{"formula": "VMoN2", "sg": "Pmm2", "xc": "DFT-PBEsol", "remark": "without LO-TO splitting", "highest zone-center phonon frequency [cm-1]": 644}
{"formula": "Ti2PtAl", "sg": "P3m1", "xc": "EAM (force field)", "remark": "doubtful: it relaxed to a cell whose proportions differ from the given one's by over 8%; without LO-TO splitting", "highest zone-center phonon frequency [cm-1]": 275}
{"formula": "CdSe", "sg": "Fm-3m", "xc": "DFT-r2SCAN", "volume [Å³/atom]": 23.0, "observed": "CdSe (P63mc): volume = 28.05 Å³/atom (diffraction)"}
{"formula": "fluorite-type CuAl2", "xc": "revPBE", "density of states within about 0.2 eV of the Fermi level [states/eV per atom]": 0.276, "mean Fermi velocity [10⁵ m/s]": 11.43}
{"formula": "InBN2", "sg": "P-4m2", "xc": "DFT-PBEsol", "density [g/cm³]": 6.435, "mean distance to the nearest neighbour [Å]": 1.776, "lattice constant a [Å]": 2.919, "lattice constant c [Å]": 4.653, "mean distance from the B site to its 4 nearest neighbours [Å]": 1.664}
{"formula": "WHfN2", "sg": "P-6m2", "xc": "DFT-r2SCAN", "remark": "without LO-TO splitting", "highest zone-center phonon frequency [cm-1]": 603}
{"formula": "half-Heusler MgPtSb", "xc": "PET-OMAD-S (machine-learned potential)", "volume [Å³/atom]": 20.6}
{"formula": "wurtzite BP", "case": "-1.2% equibiaxial strain in (11-20)", "xc": "WC", "volume [Å³/atom]": 11.3, "observed": "unstrained BP (F-43m): volume = 11.77 Å³/atom (diffraction)"}
{"formula": "HfSiO", "sg": "P4/nmm", "xc": "PET-OMAD-S (machine-learned potential)", "volume [Å³/atom]": 12.8}
{"formula": "BaAgTeF", "sg": "P4/nmm", "xc": "DFT (LDA)", "hole mass (harmonic mean over directions) [m_e]": 0.425}
{"formula": "ceria (CeO2)", "sg": "Fm-3m", "case": "(001) in-plane biaxial strain of +1.5%, no out-of-plane cell relaxation", "xc": "DFT-PBEsol", "computed band gap [eV]": 1.85, "observed": "unstrained CeO2 (Fm-3m): band gap = 3.2 eV (approximate value)"}
{"formula": "LaIr2Si2", "sg": "I4/mmm", "xc": "DFT-PBEsol", "density of states within about 0.2 eV of the Fermi level [states/eV per atom]": 0.393, "shear modulus (Hill average) [GPa]": 108.2, "Young's modulus (Hill average) [GPa]": 266.6, "elastic constant C11 [GPa]": 314.9, "elastic constant C12 [GPa]": 139.3, "elastic constant C13 [GPa]": 95.92}
{"formula": "antifluorite K2Se", "sg": "Fm-3m", "xc": "vdW-DF-C09", "Poisson's ratio (Hill average)": 0.311, "longitudinal speed of sound in a polycrystal [km/s]": 3.542, "transverse speed of sound in a polycrystal [km/s]": 1.855, "elastic Debye temperature [K]": 186.3}
{"formula": "BAs", "sg": "Fmm2", "xc": "DFT-r2SCAN", "computed smallest direct gap [eV]": 0.868, "observed": "BAs (F-43m): smallest direct gap = 4.12 eV (298 K, ellipsometry)"}
{"formula": "Mg4NiAg3Sb4", "sg": "P-43m", "xc": "PET-OMAD-S (machine-learned potential)", "shear modulus (Hill average) [GPa]": 24.94, "Young's modulus (Hill average) [GPa]": 66.60, "highest zone-centre vibration of the computed cell [cm⁻¹]": 219.4, "energy of mixing from MgNiSb and MgAgSb in the F-43m structure [meV/atom]": -0.700, "Poisson's ratio (Hill average)": 0.335, "longitudinal speed of sound in a polycrystal [km/s]": 4.010}
{"formula": "rock salt LaP", "xc": "DFT-PBEsol", "remark": "doubtful", "density of states within about 0.2 eV of the Fermi level [states/eV per atom]": 0.114}